DFT results

DFT-LDA gives Ni2GaAl2 (P3m1) (remark: without LO-TO splitting) an ω_max(Γ) of 373 1/cm.
PET-MAD-S 1.6 (machine-learned potential) gives TiNbCN (#12) (remark: without LO-TO splitting) an ω_max(Γ) of 660 1/cm.
PET-MAD-S 1.6 (machine-learned potential) predicts that HfTa₂C₃ (#164) (remark: without LO-TO splitting) has an ω_max(Γ) of 625 1/cm.
PET-MAD-S 1.6 (machine-learned potential) gives AgInSe₂ (#129) (remark: without LO-TO splitting) an ω_max(Γ) of 220 1/cm. In the lab, AgInSe2 (I-42d) shows a highest zone-centre phonon of 219 cm⁻¹ (single crystal, polarised far-infrared reflectivity at room temperature).
PET-OMat-S (machine-learned potential) gives CoCu₃Al₂ (#166) (remark: without LO-TO splitting) an ω_max(Γ) of 324 1/cm.
GGA-PBE gives AuCuSn2 (Pnnm) (remark: without LO-TO splitting) an ω_max(Γ) of 196 1/cm.
MEAM (force field) gives Ni3Al4 (C2/m) (remark: doubtful: it relaxed to a cell whose proportions differ from the given one's by over 8%; without LO-TO splitting) an ω_max(Γ) of 399 1/cm.
PET-OMat-S+D3(BJ) (machine-learned potential) gives BiSbSTe2 (R3m) (remark: without LO-TO splitting) an ω_max(Γ) of 196 1/cm.
PET-OMAD-S (machine-learned potential) gives ordered K₀.₄Na₀.₆Cl (#139) (remark: without LO-TO splitting) an ω_max(Γ) of 228 1/cm.
PET-OMAD-S+D3(BJ) (machine-learned potential) predicts that BiSbSe₂I₂ (#26) (remark: without LO-TO splitting) has an ω_max(Γ) of 200 1/cm.
RPBE gives MgSnAs2 (R3m) (remark: without LO-TO splitting) an ω_max(Γ) of 298 1/cm.
PBE+D3(BJ) gives LiBiCl₂Br₂ (#65) (remark: without LO-TO splitting) an ω_max(Γ) of 263 1/cm.
PET-OMat-S (machine-learned potential) gives CoNiB₂ (#38) (remark: without LO-TO splitting) an ω_max(Γ) of 723 1/cm.
PET-OMat-S (machine-learned potential) gives CoNiAl₂ (#25) (remark: without LO-TO splitting) an ω_max(Γ) of 363 1/cm.
GGA-PBEsol gives TaMo₃N₄ (#164) (remark: without LO-TO splitting) an ω_max(Γ) of 610 1/cm.
GGA-PBEsol gives LaY (P-6m2) (remark: without LO-TO splitting) an ω_max(Γ) of 98 1/cm.
r²SCAN predicts that CuSn₄ (#68) (remark: without LO-TO splitting) has an ω_max(Γ) of 150 1/cm.
GGA-PBE gives ScNbC₂ (#166) (remark: without LO-TO splitting) an ω_max(Γ) of 683 1/cm.
PET-OMat-S (machine-learned potential) predicts that FeCo₂NiB₂ (#42) (remark: without LO-TO splitting) has an ω_max(Γ) of 513 1/cm.
RPBE+D3 gives GeSSe (#156) (remark: without LO-TO splitting) an ω_max(Γ) of 352 1/cm.
MACE-MPA-0 (machine-learned potential) gives CoCu (P-3m1) (remark: without LO-TO splitting) an ω_max(Γ) of 247 1/cm.
MACE-MPA-0 (machine-learned potential) predicts that ScVSi₄ (#22) (remark: without LO-TO splitting) has an ω_max(Γ) of 409 1/cm.
SevenNet-0 (machine-learned potential) gives TiSiO4 (Cmmm) (remark: without LO-TO splitting) an ω_max(Γ) of 843 1/cm.
GGA-PBEsol gives RuNiAl₂ (#123) (remark: without LO-TO splitting) an ω_max(Γ) of 386 1/cm.